C15 Laves phase CeIr2 | r2SCAN | computed band gap 0.00 eV [experiment: band gap = 0 eV (a metal, no gap)]
N2 W1 Y1 (space group P-1, #2) | HSE06 | computed band gap 0.37 eV
La10S19 (space group P42/n) | r2SCAN+rVV10 | computed band gap 0.93 eV
Bi3 In1 O7 (space group C222_1, #20) | HSE06 | computed band gap 0.40 eV
inverse perovskite Ca3SnO | r2SCANh | computed band gap 0.49 eV
Ba4 Hf3 O10 (space group I4/mmm, #139), start: r²SCAN | GW (G0W0@r2SCAN) | computed band gap 5.74 eV
K2LiAlP2 (space group Ibam) | HSE06 | computed band gap 2.64 eV
VSi17N24 (space group Pm) | HSE06 | computed band gap 2.82 eV